Computed values

| compound | symmetry | case | theory | remark | result | lab value |
|---|---|---|---|---|---|---|
| CaGeF6 | R-3, No. 148 | - | DFT (PBEsol) | - | bulk modulus 10 GPa | - |
| B3 beryllium telluride | - | +1.5% shear strain between [110] and [001] | MACE-MPA-0+D3(BJ) (machine-learned potential) | without LO-TO splitting | top optical phonon 483 cm⁻¹ | BeTe (F-43m): highest zone-centre phonon = 461 cm⁻¹ (film, Raman scattering) |